Simulation summary

With GGA-PBEsol, we obtain for trigonal Al$_5$As$_6$In (P3m1) (shear strain of +2.4% between the [1$\bar{1}$00] and [11$\bar{2}$0] directions) a mean electron effective mass of 0.33 m_e. Calculations on rhombohedral Co$_4$GeMn$_2$Sb (R$\bar{3}$m) with LDA (VWN) yield a net magnetic moment of 1.30 μB/atom. With r2SCAN meta-GGA, we obtain for monoclinic ordered Ge$_{0.25}$Si$_{0.75}$ (P2/m) a lowest optical phonon at the zone centre (negative if imaginary) of 80.97 cm⁻¹. With GGA-PBE, we obtain for monoclinic Al$_5$InN$_6$ (Cm) a volume of 11.4 Å³/atom. Calculations on HgZnSeTe (P3m1) with GGA-PBE yield a lowest optical phonon at the zone centre (negative if imaginary) of 29.96 cm⁻¹. Calculations on orthorhombic ordered Sn$_{0.5}$Si$_{0.5}$O$_2$ (Cmmm) with rigid-ion Morse (force field) (remark: without LO-TO splitting) yield a highest zone-center phonon frequency of 939 cm-1. Calculations on rhombohedral BeS$_2$Zn (R3m) (ε$_{biax}$ = +3% in the (0001) plane) with GW (G0W0 from PBE) yield a computed smallest direct gap of 4.554 eV. Calculations on monoclinic ordered In$_{0.5}$Al$_{1.5}$O$_3$ (Cm) (ε$_{biax}$ = -0.5% in the (001) plane) with PW91 (remark: doubtful) yield a hole mass (harmonic mean over directions) of 3.158 m_e. Calculations on GaIn3N4 (Pm) with GFN1-xTB (tight binding) yield a volume of 16.1 Å³/atom. With MACE-MPA-0+D3(BJ) (machine-learned potential), we obtain for rhombohedral ordered ZnGe$_{0.5}$Sn$_{0.5}$O$_3$ (R3) a lowest optical phonon at the zone centre (negative if imaginary) of 116.4 cm⁻¹. Calculations on orthorhombic NaNbO$_3$ (Amm2) with GW (G0W0 from PBE) yield a computed band gap of 3.43 eV. Measurements on NaNbO3 (Pbcm) find a band gap of 3.48 eV. Calculations on tetragonal CoGa$_8$Lu$_2$ (P4/mmm) with r2SCAN meta-GGA yield a formation energy of -0.47 eV/atom. With GGA-PBEsol, we obtain for AlBNSb (Cm) (-1.5% uniaxial strain along [010]) a volume of 15.5 Å³/atom. With TPSS, we obtain for monoclinic Ge$_3$O$_8$Ti (C2/m) (with the lattice vectors of Ge$_3$SiO$_8$) a computed band gap of 2.15 eV. With SevenNet-0 (machine-learned potential), we obtain for orthorhombic LaLiP$_2$Pb (Pmmm) a volume of 22.8 Å³/atom. Calculations on Ba2SnO4 (Pnma) with r2SCAN meta-GGA yield a hole mass (harmonic mean over directions) of 1.410 m_e. With PBEsol+D3, we obtain for rhombohedral InSbSe$_2$Te (R3m) (remark: doubtful: the gap is so narrow that the bands may be inverted) a mean electron effective mass of 0.16 m_e. Calculations on trigonal ordered Sn$_{0.75}$Si$_{0.25}$Se$_2$ (P$\bar{3}$m1) (ε$_{biax}$ = -2.25% in the (0001) plane) with PBE+D3(BJ) yield a lattice constant a of 3.658 Å, a lattice constant c of 24.52 Å, a density of 5.936 g/cm³, a mean distance to the nearest neighbour of 2.642 Å, a shortest distance from Se to its first shell of neighbours of 2.531 Å and a longest distance from Se to its first shell of neighbours of 2.680 Å. With SCAN, we obtain for orthorhombic NiPdSn$_2$ (Pmn2$_1$) (remark: doubtful: it includes the strain energy of another functional's geometry) a formation energy of -0.33 eV/atom. Calculations on SrLaFe2O6 (P4/mmm) (no spin) with DFT-LDA (remark: doubtful: it includes the strain energy of another functional's geometry) yield an energy relative to the ferromagnetic start of 508.2 meV per Fe atom. With GGA-PBE, we obtain for cubic Ni$_2$PtSn (Fm$\bar{3}$m) a computed band gap of 0.00 eV. With optB88-vdW, we obtain for orthorhombic O$_9$Pb$_3$Ti$_2$Zr (Pmm2) (ε$_{biax}$ = -1.5% in the (100) plane) a computed band gap of 1.93 eV. With optB88-vdW, we obtain for monoclinic PtSi$_8$Ti$_6$Zr (Pm) (+2.25% axial strain in the [001] direction) a density of states within about 0.4 eV of the Fermi level of 0.523 states/eV per atom. With SevenNet-0 (machine-learned potential), we obtain for tetragonal Al$_2$LaO$_6$Y (I$\bar{4}$2m) (ε$_{biax}$ = +3% in the (001) plane) an energy relative to the unstrained cell of 16.32 meV/atom and a mean in-plane stress, positive in tension of 7.731 GPa. Calculations on chalcopyrite MgP$_2$Si (uniaxial strain ∥ [001]: +1.6%, transverse dimensions constant) with GGA-PBEsol (remark: doubtful) yield a mean electronic relative permittivity of 8.854 and a long-wavelength refractive index (mean over directions) of 2.975. Experimentally, unstrained MgP2Si (I-42d) has an electronic permittivity of 7.622 (single crystal, along c, ellipsometry). With DFT-LDA, we obtain for tetragonal IInS$_4$Ti$_2$ (P4/mmm) a density of states within about 0.2 eV of the Fermi level of 0.749 states/eV per atom. With GGA-PBE, we obtain for tetragonal CaINNa$_2$ (P4/mmm) a volume of 23.3 Å³/atom. Calculations on tetragonal KMgN$_2$Sc (P$\bar{4}$m2) (+1.6% axial strain in the [001] direction) with GGA-PBEsol yield an energy relative to the unstrained cell of 1.008 meV/atom and a uniaxial stress, positive in tension of 1.045 GPa. Calculations on orthorhombic ordered In$_{0.5}$Al$_{0.5}$As$_{0.5}$Sb$_{0.5}$ (Pmm2) (+3.6% axial strain in the [001] direction) with GGA-PBEsol yield a lowest optical phonon at the zone centre (negative if imaginary) of 54.09 cm⁻¹. With DFT-LDA, we obtain for a 2D sheet of AlSb (remark: doubtful) a work function of 4.49 eV. Calculations on rutile O$_2$Ti (P4$_2$/mnm) with rSCAN yield a volume of 10.4 Å³/atom. As measured, it has a volume of 10.39 Å³/atom (diffraction). Calculations on tetragonal AgAuMg$_6$ (I4/mmm) with r²SCAN+D4 (remark: doubtful: it includes the strain energy of another functional's geometry) yield an energy relative to the P4/mmm order with 33% unlike pairs of 3.790 meV/atom.